Simulation summary

BaAg6O8Cl (Fm-3m) was studied in r²SCAN, where its cell volume per atom equals 15.9 Å³ per atom. BaGaH5 (barium gallium hydride) (#216) was studied in r2SCAN, static, by perturbation theory, where its static powder SHG coefficient equals 1.35 pm/V and its static SHG coefficient d for parallel polarizations in the optimal direction equals 1.84 pm/V. Within r²SCAN, intermetallic ThRhGa (#189) is found to have a phonon-limited resistivity at 300 K along the most conductive direction (r2SCAN) of 36.98 μΩ-cm, a ratio of the largest to the smallest principal resistivity calculated with r2SCAN of 1.63, a r2SCAN electron-phonon resistivity at 77 K in the Ziman approximation of 9.75 μΩ-cm, a phonon-limited temperature coefficient of resistivity α (r2SCAN, 300 K) of 0.35 % per K, a Drude scattering time τ at 300 K of 8.8 fs and a r2SCAN plasma frequency of 3.34 eV. Within r²SCAN, ThB6 (thorium boride) (#221) is found to have a G-modulus of 126.9 GPa and a Young's modulus E of 315 GPa. Within HSE06, InGaS3 (indium gallium sulfide) (#160) is found to have a theoretical smallest direct gap of 1.97 eV. As measured, InGaS3 (P61) has a band gap of 2.73 eV (imaging spectroscopic ellipsometry). Within r2SCAN+rVV10, C2 Hg1 I1 N2 Zn1 (#8) is found to have a density of 3.74 g/cm³ and an atomization energy per atom of 4.01 eV atom⁻¹. Y3HgInCl12 (yttrium mercury indium chloride) (#8) was studied in r2SCAN+rVV10, where its theoretical E_P at the smallest direct gap equals 0.01 eV. P1 Si1 Ta4 (#124) was studied in anisotropic Eliashberg theory in PBEsol, where its T_c (aniso. Eliashberg) equals 3.7 K. Within r²SCAN, intermetallic LiIn2 (#63) is found to have an enthalpy of formation of -0.26 eV atom⁻¹. ScReSi (scandium rhenium silicide) (#189) was studied in PBE, where its total magnetic moment per atom equals 0.00 μB/atom. Within r²SCAN, Pd2Sb2S5 (P-3m1) is found to have an enthalpy of formation of -0.21 eV atom⁻¹. F4 Ga1 H4 N1 (#120) was studied in HSE06, where its theoretical smallest direct gap equals 8.03 eV.